Calculated properties

* cristobalite-type GeO₂ (space group P4₁2₁2, tetragonal): DFT (LDA) average volume per atom 13.7 Å3/atom; vs experimental value: GeO2 (P42/mnm): volume = 9.23 Å³/atom (diffraction)
* h-ScN (space group P63/mmc), -3% uniaxial strain along [0001]: DFT (PBEsol) average volume per atom 12.9 Å3/atom; vs experimental value: unstrained ScN (Fm-3m): volume = 10.94 Å³/atom (diffraction)
* CuAu-ordered InGaSb2 (space group P-4m2), +1% biaxial strain in the (001) plane: PET-OMAD-S+D3(BJ) (machine-learned potential) average volume per atom 30.6 Å3/atom
* CuC₂N₂S₂ (space group P1̄, triclinic): DFT (LDA) average volume per atom 15.6 Å3/atom; vs experimental value: volume = 17.25 Å³/atom (300 K, diffraction)
* PtAuZn2Ge2 (space group R-3m): DFT (PBE) average volume per atom 18.7 Å3/atom
* Ta₂ZnSn (space group Pmmm, orthorhombic), (001) biaxial strain, ε = -0.8%: PET-OMAD-S (machine-learned potential) average volume per atom 17.2 Å3/atom
* AlBNP (space group P6̄m2, hexagonal), (0001) biaxial strain, ε = -2.4%: PBE+D3(BJ) average volume per atom 13.4 Å3/atom
* P (space group Cmce), at 1 GPa: r2SCAN+D3(BJ) (remark: doubtful: it relaxed to a cell whose proportions differ from the given one's by over 8%) average volume per atom 18.7 Å3/atom; vs experimental value: P (Cmce) at ambient pressure: volume = 19.03 Å³/atom (293 K, diffraction)
* NaAlNBr (space group R3m, rhombohedral): vdW-DF-cx average volume per atom 23.5 Å3/atom
* Au₄In₃Sn (space group Pmm2, orthorhombic), (010) biaxial strain, ε = +3%: PET-OMat-S (machine-learned potential) average volume per atom 22.3 Å3/atom
* Ba₂TiSnO₆ (space group P4/mmm, tetragonal), -1.2% [001] uniaxial strain: DFT (PBE) average volume per atom 13.7 Å3/atom
* Mo: RPBE average volume per atom 16.0 Å3/atom; vs experimental value: volume = 15.59 Å³/atom (diffraction)